{"formula": "Al₁₅BC₈S₈", "sg": "C2", "xc": "r2SCANh", "volume [Å³/atom]": 14.9}
{"formula": "β-V2O5", "sg": "P21/m", "xc": "r2SCAN+D4", "volume [Å³/atom]": 11.3, "lab value": "V2O5 (Pmmn): volume = 12.65 Å³/atom (diffraction)"}
{"formula": "MgIrO₄", "sg": "P2₁/c", "xc": "GGA-PBEsol", "volume [Å³/atom]": 10.7}
{"formula": "MgCd₂ZnSe₄", "sg": "I4̄2m", "xc": "r2SCAN+rVV10", "volume [Å³/atom]": 26.2}
{"formula": "BaSrCuSi", "sg": "R3m", "xc": "GGA-PBEsol", "volume [Å³/atom]": 32.2}
{"formula": "Ag2HgSiSe4", "sg": "I-42m", "xc": "HSE06+D3", "volume [Å³/atom]": 24.7}
{"formula": "tantalum monosulfide", "sg": "Fm3̄m", "xc": "r²SCAN", "volume [Å³/atom]": 15.7}
{"formula": "Hf₃Ta₂Ge₃", "sg": "P6₃/mcm", "xc": "r²SCAN", "volume [Å³/atom]": 18.0}
{"formula": "ThCu₆Si₂", "sg": "P4/mmm", "xc": "r²SCAN", "volume [Å³/atom]": 14.3}
{"formula": "PtGaSn", "sg": "F4̄3m", "xc": "r²SCAN", "volume [Å³/atom]": 20.0}
{"formula": "NaAlSe₂", "sg": "I4/mcm", "xc": "r2SCAN+rVV10", "volume [Å³/atom]": 22.6, "lab value": "NaAlSe2 (C2/c): volume = 24.88 Å³/atom (diffraction)"}
{"formula": "CdZn2O3", "sg": "Cc", "xc": "r2SCAN+rVV10", "volume [Å³/atom]": 13.0}
{"formula": "CaSc₁₇B₃₆", "sg": "R3̄m", "xc": "r²SCAN", "volume [Å³/atom]": 10.2}
{"formula": "Ti₄₇In₁₆Sn", "sg": "Cm", "xc": "r²SCAN", "volume [Å³/atom]": 18.4}
{"formula": "SrPb₇Al₁₆Te₃₂", "sg": "I422", "xc": "HSEsol", "volume [Å³/atom]": 31.1}
{"formula": "Mg3SeS2", "sg": "Cc", "xc": "r2SCAN+rVV10", "volume [Å³/atom]": 23.5}